When UHoCa2O6 (space group R3, rhombohedral) is calculated with r2SCAN+U, the average volume per atom is 15 A^3/atom. When Ni2FeY (space group R-3m, rhombohedral) is calculated with r2SCAN, the average volume per atom is 15 A^3/atom. We ran r2SCAN on AgMg3Y2 (space group Pmm2, orthorhombic) and found that its average volume per atom is 25 A^3/atom. When Ir3RuLa2As4 (space group P-4m2, tetragonal) is calculated with r2SCAN, the average volume per atom is 19 A^3/atom. We ran r2SCAN+U on KLiPu2O4 (space group Cmcm) and found that its average volume per atom is 16 A^3/atom. We ran r2SCAN on SnCu3 (space group I4/mmm, tetragonal) and found that its average volume per atom is 14 A^3/atom. As measured, SnCu3 (Cmcm) has a volume of 14.27 Å³/atom (293 K, diffraction). When PuPmRb2Te4 (space group P2/m, monoclinic) is calculated with r2SCAN+rVV10, the average volume per atom is 38 A^3/atom. We ran r2SCAN on IrHf6Te2 (space group P-62m, hexagonal) and found that its average volume per atom is 21 A^3/atom. We ran r2SCAN on RuRhYb2O6 (space group C2/m, monoclinic) and found that its average volume per atom is 12 A^3/atom. We ran r2SCAN on CaZrO3 (space group P4/mbm) and found that its average volume per atom is 13 A^3/atom. As measured, CaZrO3 (Pm-3m) has a volume of 12.99 Å³/atom (diffraction). We ran r2SCAN on ZnNiSrGe2 (space group I-4m2, tetragonal) and found that its average volume per atom is 19 A^3/atom. When TlRb2TeS (space group P21/m, monoclinic) is calculated with r2SCAN+rVV10, the average volume per atom is 36 A^3/atom.